compound	symmetry	case	measured	functional	computed band gap [eV]
Ni6SiSb	P4/mmm	-	-	HSE	0.00
L12 Ni3In	-	shear strain of +1.5% between the [001] and [110] directions	unstrained Ni3In (P63/mmc): band gap 0 eV (a metal, no gap)	HSE	0.00
CH7N7O4	Pc, monoclinic	under an applied pressure of 1 GPa	-	DD-r2SCANH	5.59
ε-Ti2N	P4_2/mnm, tetragonal	uniaxial strain ∥ [001]: -1.5%	-	vdW-DF-cx	0.00
NbMo7	P4/mmm, tetragonal	-	-	HSE	0.00
In3Al2PSb4	C2, monoclinic	under biaxial strain of +1.5% in the (001) plane	-	GW (G0W0@r2SCAN)	1.05
NiGeF4	C2/c, monoclinic	-	-	PBEsol+DMFT	5.37
Rb2SnH5F	I4mm	+0.75% uniaxial strain along [100]	-	DD-r2SCANH	4.48